DFT results

Compound & Space group & System & Functional & Remark & Result & measured \\
\hline
LaSeO₃H & P2₁/m & - & SevenNet-l3i5+D3(BJ) (machine-learned potential) & - & E_f -1.58 eV/atom & - \\
Y₃In₃Bi₂O₁₄ & C2 & - & HSE06 & - & computed bandgap 2.42 eV & - \\
KAu2PSe4 & I222 & at 3 GPa & HSE06 & without LO-TO splitting & highest Γ-point phonon frequency 450 cm-1 & - \\
Bi₃S₃O₂ & I4/mmm & +2.4% equibiaxial strain in (001) & DSH & - & computed minimum direct energy gap 0.788 eV & - \\
HfZrCO & P4/mmm & on the lattice of HfZrCN & HSE06 & - & computed bandgap 0.00 eV & - \\
Cs2SCl6 & Fm-3m & - & WC & - & lowest ω_opt(Γ) (< 0 if imaginary) 49.09 cm-1 & - \\
HfTiNb₈ & Cmmm & +4.5% equibiaxial strain in (010) & WC & - & computed bandgap 0.00 eV & - \\
Ti₃InO & Cmmm & - & r2SCAN & - & computed bandgap 0.00 eV & - \\
Cu₂SiS₃ & Cmc2₁ & -2% equibiaxial strain in (001) & HSE06 & - & lowest ω_opt(Γ) (< 0 if imaginary) 68.48 cm-1 & - \\
Sr2SbSnAs & P21/m & - & rev-vdW-DF2 & doubtful: it includes the strain energy of another functional's geometry & E_f -0.79 eV/atom & - \\
FePdCu₂ & P4mm & -2% uniaxial strain parallel to [100] & WC & - & electronic density of states near the Fermi level (within about 0.2 eV) 0.589 states/eV per atom; mean Fermi speed 4.383 10⁵ m/s; electron spin polarization in an energy window around EF -43.78 %; max. atomic spin moment ms 2.816 μ_B & - \\
SrMgIn2Zn2 & P-3m1 & - & AM05 & - & volume 23.2 Å³ per atom & - \\
WMoGe₄ & C2/m & - & SevenNet-0 (machine-learned potential) & - & E_f -0.12 eV/atom & - \\
GaTaO₄ & Cmmm & - & HSE06 & - & volume 10.9 Å³ per atom & - \\
WTeCl₄ & P1̄ & - & HSE06+D3(BJ) & - & volume 26.2 Å³ per atom & - \\
Cl & R-3m & - & HSE06+D3 & - & volume 34.0 Å³ per atom & Cl (Cmce): volume 29.05 Å³/atom (diffraction) \\
TaRu₂ & P6̄m2 & - & PET-OMAD-S (machine-learned potential) & - & E_f 0.04 eV/atom & - \\
Ge₃C & P6̄m2 & - & optB86b-vdW & doubtful & electronic density of states near the Fermi level (within about 0.2 eV) 0.187 states/eV per atom & - \\
AlIn5SbAs5 & P1 & - & HSE06 & - & volume 29.0 Å³ per atom & - \\
MnNbVO6 & P1 & on the lattice of CuNbVO6 & PBEsol & - & magnetic moment per atom 0.56 μB per atom & - \\
LuMoN3 & Ama2 & - & BLYP & - & computed minimum direct energy gap 1.451 eV & - \\
BaSrNF & R3m & - & LDA & - & volume 19.3 Å³ per atom & - \\
Th₂NSbO & P3m1 & - & TASK & - & computed minimum direct energy gap 0.700 eV & - \\
Ca2Cu4SeS3 & Cm & - & r2SCAN & without LO-TO splitting & highest Γ-point phonon frequency 299 cm-1 & - \\
CuScCl₄ & I4̄ & with the lattice vectors of CuInCl₄ & PBEsol & - & lowest ω_opt(Γ) (< 0 if imaginary) 52.28 cm-1; average electronic part of the relative permittivity 3.609; zero-frequency electronic refractive index (directional average) 1.900; optical birefringence (extraordinary minus ordinary) 0.146 & - \\
NbAs & I4₁md & +2% (110) biaxial strain, out-of-plane dimension fixed & HSE06 & - & computed bandgap 0.00 eV & unstrained NbAs (I41md): band gap 0 eV (a metal, no gap) \\
MgHg₃S₄ & P3m1 & sheared by +2.25% between the [11̄00] and [0001] axes & MACE-MPA-0 (machine-learned potential) & - & lowest ω_opt(Γ) (< 0 if imaginary) 21.99 cm-1 & - \\
C₄N₆ & Cmce & pressurized to 6 GPa & vdW-DF3-opt1 & - & computed bandgap 0.94 eV & - \\
BeTe & P4₂/mnm & pressurized to 2 GPa & PBEsol & without LO-TO splitting & highest Γ-point phonon frequency 529 cm-1 & BeTe (F-43m): highest zone-centre phonon 461 cm⁻¹ (film, Raman scattering) \\
CaHN & Pnma & - & DD-r2SCANH & - & computed minimum direct energy gap 4.351 eV & - \\
Al3BN2P2 & P3m1 & - & AM05 & - & volume 13.1 Å³ per atom & - \\
PbCd₂ZnSe₄ & Pm & - & GLLB-SC & - & orientationally averaged effective hole mass (harmonic average) 0.799 mₑ & - \\